Task: estimate the WC result for a two-dimensional structure of Ga$_{2}$In$_{2}$Se$_{3}$Te (under an in-plane biaxial strain of +3%) (remark: doubtful).
Answer: electron affinity χ 4.30 eV

Q: What does SevenNet-0 (machine-learned potential) give for Ca$_{2}$MgF$_{6}$ (calcium magnesium fluoride) (Immm, #71)?
A: The lowest optical-branch frequency at the BZ center (negative for an imaginary mode) is -75.70 1/cm.

Q: What does PBE+D3(BJ) give for W$_{2}$S$_{3}$Se (P3m1, #156) (at a pressure of 3 GPa)?
A: The lattice parameter a is 3.158 Å, the lattice constant c is 11.93 Å, the volumetric mass density is 8.745 g/cm³, the mean nearest-neighbour distance is 2.420 Å, the shortest W–neighbor distance in the first coordination shell is 2.396 Å and the maximum distance from W to its first-shell neighbors is 2.518 Å.

Q: What does rSCAN give for Ge3Si (P3m1) (+1.5% biaxial strain in the (0001) plane, other dimensions held)?
A: The calculated electronic band gap is 0.26 eV.

Q: What does PBEsol give for LiVF$_{3}$ (lithium vanadium fluoride) (R-3, #148) (+1% (0001) biaxial strain, out-of-plane dimension fixed)?
A: The mean nearest-neighbour distance is 1.942 Å, the shortest Li–neighbor distance in the first coordination shell is 1.913 Å and the maximum distance from Li to its first-shell neighbors is 2.150 Å.

Task: estimate the LDA result for TlInSe$_{3}$ (thallium indium selenide) (R3m, #160).
Answer: lowest optical-branch frequency at the BZ center (negative for an imaginary mode) 28.40 1/cm

Q: What does r²SCAN give for HfNbTi2Si4 (Pmmm)?
A: The near-Fermi-level density of states (DOS, window half-width ≈ 0.2 eV) is 0.518 states/eV per atom.

Q: What does LDA give for CdBe$_{2}$N$_{2}$ (cadmium beryllium nitride) (P-3m1, #164)?
A: The average ε$_{∞}$ is 7.519 and the direction-averaged n(0) is 2.742.

Task: estimate the PBE result for LiNbO$_{3}$ (lithium niobate) (P2$_{1}$/c, #14) (-2.25% strain applied along the [100] axis).
Answer: calculated electronic band gap 3.41 eV
Experimentally, unstrained LiNbO3 (R3c) has a band gap of 4.09 eV (UV absorption edge).

Q: What does rVV10 give for Ge$_{2}$Au$_{2}$Te$_{5}$ (P-3m1, #164) (same cell size and shape as Ge$_{2}$Ga$_{2}$Te$_{5}$) (remark: doubtful)?
A: The near-Fermi-level density of states (DOS, window half-width ≈ 0.2 eV) is 0.530 states/eV per atom.

Task: estimate the LDA result for AgCu$_{5}$Cl$_{6}$ (silver copper chloride) (P3m1, #156) (+0.75% strain applied along the [11-20] axis).
Answer: lattice parameter a 3.670 Å, lattice constant c 19.00 Å, volumetric mass density 4.755 g/cm³, mean nearest-neighbour distance 2.256 Å, shortest Cl–neighbor distance in the first coordination shell 2.221 Å and maximum distance from Cl to its first-shell neighbors 2.436 Å

Q: What does PET-OMat-S (machine-learned potential) give for SnSi$_{7}$ (tin silicide) (Amm2, #38)?
A: The Θ$_{D}$ (elastic) is 483.2 K.

Q: What does vdW-DF-C09 give for In3GaAl2N6 (P3m1) (+2.4% biaxial strain in the (11-20) plane)?
A: The reciprocal of the direction-averaged inverse hole effective mass is 0.219 m_0.

Task: estimate the HSE06 result for Sr$_{2}$PbSnO$_{6}$ (strontium lead tin oxide) (P4/mmm, #123) (at a pressure of 5 GPa).
Answer: calculated min. direct gap 1.758 eV

Task: estimate the PBEsol result for TiNbAlC (titanium niobium aluminum carbide) (P-3m1, #164) (uniaxial [0001] strain of -4.5%, laterally clamped).
Answer: near-Fermi-level density of states (DOS, window half-width ≈ 0.4 eV) 0.351 states/eV per atom, strain energy E$_{s}$ 27.95 meV atom⁻¹ and uniaxial stress (tension positive) -14.64 GPa

Task: estimate the LDA result for CrNbC (P2/m).
Answer: volumetric mass density 7.612 g/cm³, mean nearest-neighbour distance 2.000 Å, lattice parameter a 4.588 Å, unit-cell parameter b 2.959 Å, lattice constant c 5.061 Å and conventional unit cell angle β 94.89 degrees

Task: estimate the GLLB-SC result for CaSnCl$_{4}$ (calcium tin chloride) (P4/nmm, #129) (at a pressure of 1 GPa).
Answer: reciprocal of the direction-averaged inverse hole effective mass 1.835 m_0

Task: estimate the r²SCAN result for VH$_{2}$ (vanadium dihydride) (Fm-3m, #225) (same cell size and shape as TiH$_{2}$) (remark: doubtful).
Answer: lowest optical-branch frequency at the BZ center (negative for an imaginary mode) 982.2 1/cm

Task: estimate the PBE+D3(BJ) result for willemite-II Si3N4 (I-43d) (-4.5% biaxial strain in the (110) plane).
Answer: electron band mass 0.57 m_0
When Si3N4 (amorphous) is measured, the electron mass is 0.5 m_e (film, approximate value).

Task: estimate the PBEsol+D3(BJ) result for CsNC (Amm2, #38).
Answer: calculated min. direct gap 4.910 eV

Task: estimate the PBEsol result for Zr3MoN2 (Imm2) (remark: doubtful: it includes the strain energy of another functional's geometry).
Answer: ΔE$_{f}$ -1.15 eV/atom

Task: estimate the PBE result for Sr$_{2}$TiRuO$_{6}$ (strontium titanium ruthenium oxide) (I4/m, #87) (biaxially strained by -1% in the (110) plane).
Answer: mean atomic volume 12.1 Å³ per atom

Task: estimate the PBE result for Co$_{3}$Ag$_{3}$Sn$_{2}$ intermetallic (Pmm2, #25).
Answer: near-Fermi-level density of states (DOS, window half-width ≈ 0.2 eV) 1.036 states/eV per atom, DOS spin polarization near E$_{F}$ -60.80 % and highest spin magnetic moment among all atomic sites 1.414 μB

Task: estimate the LAK result for a sheet of Ge2SSe.
Answer: electron affinity χ 3.29 eV

Task: estimate the RPBE result for ZrWGe (zirconium tungsten germanide) (Ima2, #46) (same cell size and shape as ZrWSi).
Answer: near-Fermi-level density of states (DOS, window half-width ≈ 0.2 eV) 0.580 states/eV per atom

Task: estimate the PET-OMat-S (machine-learned potential) result for HfZrNbN3 (P3m1).
Answer: mean atomic volume 11.6 Å³ per atom

Task: estimate the r²SCAN+SOC result for NbZrN$_{2}$ (niobium zirconium nitride) (P-6m2, #187) (remark: doubtful).
Answer: mean Fermi velocity ⟨v$_{F}$⟩ 4.225 10⁵ m/s

Q: What does GLLB-SC give for wurtzite beryllium telluride (biaxially strained by -0.75% in the (0001) plane)?
A: The calculated min. direct gap is 4.064 eV.
As measured, unstrained BeTe (F-43m) has a smallest direct gap of 4.2 eV.

Q: What does PET-MAD-S 1.6 (machine-learned potential) give for NbPb$_{2}$ intermetallic (P6$_{2}$22, #180)?
A: The C$_{44}$ is 43.11 GPa, the ν$_{VRH}$ is 0.278, the longitudinal sound velocity v$_{l}$ (polycrystalline) is 3.584 km s⁻¹, the isotropic aggregate V$_{S}$ is 1.987 km s⁻¹ and the Θ$_{D}$ (elastic) is 231.0 K.

Task: estimate the LDA result for SnSi$_{2}$ (tin silicide) (I-4m2, #119) (-2.25% (001) biaxial strain, out-of-plane dimension fixed) (remark: doubtful: the gap is so narrow that the bands may be crossed or inverted).
Answer: calculated min. direct gap 0.222 eV

Task: estimate the PBEsol result for a two-dimensional structure of MgB$_{2}$H$_{8}$ (remark: without LO-TO splitting).
Answer: highest phonon wavenumber at q = 0 (without LO–TO splitting) 2573 1/cm

Q: What does SevenNet-l3i5 (machine-learned potential) give for LiMg$_{14}$MnO$_{16}$ (lithium magnesium manganese oxide) (P4/mmm, #123)?
A: The mean atomic volume is 9.6 Å³ per atom.